Calculated properties

Formula	Space group	Case	experiment	Functional	Remark	Result
Al₂SiGeP₂	Cm, #8	-	-	r²SCAN	-	calculated electronic band gap 1.07 eV
MoAlN₂	P3m1, #156	-	-	LAK	-	near-Fermi-level density of states (DOS, window half-width ≈ 0.2 eV) 0.747 states/eV per atom; mean Fermi speed 2.292 10⁵ m/s
Ga6AsP3Sb2	P1	-	-	GGA-PBEsol	-	v_L (polycrystal) 5.021 km/s; v_t (polycrystal) 2.921 km/s; θ_D^el 339.0 K
ScPtNiZn	I4̄m2, #119	-	-	MACE-MPA-0 (machine-learned potential)	without LO-TO splitting	ω_max(Γ) 252 cm⁻¹
Be₃ZnS₃Se	P3m1, #156	-	-	mBJ	-	CBM effective mass 0.51 m_0
SrPbSO₆	P312, #149	-	-	r²SCAN+rVV10	-	formation energy from the elements -1.51 eV atom⁻¹
PtAu₂Cu₄	I4/mmm, #139	-	-	r²SCAN+SOC	-	near-Fermi-level density of states (DOS, window half-width ≈ 0.2 eV) 0.315 states/eV per atom
LaNi4Si	Cmmm	-	-	SG4	-	volume per atom 13.9 Å³ per atom
NaAgS	P4/nmm	-	-	GGA-PBEsol	doubtful; without LO-TO splitting	ω_max(Γ) 252 cm⁻¹
wolframite-type ScTaO₄	-	-	-	revPBE0+SOC	-	calculated minimum direct band gap 6.631 eV
CdPo	F4̄3m, #216	-	-	PBEsol+SOC	without LO-TO splitting	ω_max(Γ) 119 cm⁻¹
Al₂S₂IBr	Cm, #8	+2.4% shear deformation between [010] and [100]	-	rVV10	-	lowest zone-center optical phonon frequency (negative if imaginary) 38.00 cm⁻¹
MgCdSi₂As₄	I4̄, #82	-1.2% uniaxial strain parallel to [110]	-	PET-MAD-S 1.6 (machine-learned potential)	-	volume per atom 23.6 Å³ per atom
GaB₃N₃As	R3m, #160	using the AlB₃N₃As cell parameters	-	GGA-PBEsol	-	near-Fermi-level density of states (DOS, window half-width ≈ 0.2 eV) 0.099 states/eV per atom
ordered In₀.₅Ga₁.₅Sb	P3̄m1, #164	-	-	GGA-PBEsol	-	volume per atom 22.6 Å³ per atom
YPtSb	F-43m	-	volume = 23.05 Å³/atom (diffraction)	r²SCAN	-	volume per atom 23.8 Å³ per atom